Simulation summary

crystal, symmetry, case, method, remark, volume per atom [Å^3/atom], experimental value
orthorhombic ordered In0.6Ga0.4As, Imm2, -, HSE06, -, 26, -
GaBNP, Pmc21, -, vdW-DF2, -, 13, -
tetragonal MgScNO, P4/mmm, +2.4% uniaxial strain parallel to [001], WC, -, 11, -
hexagonal TaVCN, P63mc, -, r2SCAN+SOC, -, 10, -
delafossite LaCuO2, R-3m, +3% uniaxial strain along [11-20], LDA, -, 17, unstrained LaCuO2 (R-3m): volume = 18.10 Å³/atom (diffraction)
monoclinic Ba3Ca3Se5S, Cm, -, HSE06, -, 31, -
tetragonal V2MoPd, P4/mmm, -, r2SCAN, -, 14, -
tetragonal Ga2AlBSb4, I-42m, -, PBEsol, -, 26, -
monoclinic MgHg3RhNi, C2/m, pressurized to 12 GPa, r2SCAN+rVV10, -, 18, -
monoclinic Pt3PdSi2, Cm, -, PET-OMat-S (machine-learned potential), doubtful, 16, -
Zr3WIn2C2, P3m1, -, r2SCAN, -, 17, -
In4AsPSb2, Cm, -, r2SCAN, -, 31, -
monoclinic ordered Pb2ZnS1.5Se1.5, C2/m, -, PBEsol, -, 25, -
rhombohedral Sr2Pd3Ge, R-3m, -, SevenNet-l3i5 (machine-learned potential), -, 21, -
CrSnO2, P63/mmc, +1.5% biaxial strain in the (11-20) plane, r2SCAN+rVV10, -, 13, -
orthorhombic InGaO3, Cmc21, -0.75% uniaxial strain parallel to [100], r2SCAN+D3(BJ), -, 12, unstrained InGaO3 (P63/mmc): volume = 11.42 Å³/atom (diffraction)
trigonal Mo3IrAgAl3, P3m1, -, TM, -, 16, -
tetragonal Y2AsN, P4/mmm, -, HISS, -, 20, -
KNa2As, Fm-3m, -, LDA, -, 23, -
triclinic ordered Na2SnSe1.5S0.5Te, P1, -, r2SCAN0, -, 34, -
monoclinic Ga3N2Sb, Cm, -, HSE06, -, 16, -
HgZn3S3Te, P3m1, -, LDA, -, 22, -
MgAg2GeSe4, I-42m, -, r2SCANh, -, 26, -
cubic Hf3InB, Pm-3m, -, optB88-vdW, -, 19, -